First-principles data

Compound & Space group & Case & Theory & Volume [Å³/atom] & experimental value \\
\hline
MgCu5O6 & Cm, No. 8 & - & MACE-MPA-0 (machine-learned potential) & 12 & - \\
BaTiO3 & P6_3/mmc, No. 194 & - & r2SCAN & 15 & BaTiO3 (R3m): volume 12.84 Å³/atom (diffraction) \\
Si2CGe & I-42d & -1% biaxial strain in the (001) plane & r2SCAN & 15 & - \\
Sb2B3N5 & R3m & at 5 GPa & MACE-MPA-0 (machine-learned potential) & 10 & - \\
GeSi3C4 & P3m1 & -0.5% biaxial strain in the (0001) plane & LDA & 10 & - \\
GeSi3C3Sn & P3m1 & at 2 GPa & GFN1-xTB (tight binding) & 14 & - \\
Gd2O2Se & P-3m1, No. 164 & - & PBE & 18 & volume 17.81 Å³/atom (diffraction) \\
NbP & I4_1md, No. 109 & - & PBEsol & 16 & - \\